Simulation summary

With revPBE, we obtain for Ta₂O₅(010) [Cmmm, No. 65] (slab thickness = 6.5 Å) a theoretical smallest direct gap of 3.016 eV. In the lab, bulk Ta2O5 (Amm2) shows a band gap of 4.0 eV (powder, diffuse reflectance).
With PBE+D3(BJ), we obtain for a 2D sheet of 2H-WSSe (3-layer stack) a cleavage energy of 0.66 J/m².
Calculations on marcasite-type RuAs₂(010) [Pnnm, No. 58] (slab thickness = 6.2 Å) with DFT-PBEsol yield a surface energy of 1.52 J/m².
Calculations on Hf2SnS2Se4 [Cm] with r2SCAN+rVV10 yield a hole mass (harmonic mean over directions) of 0.449 m_e.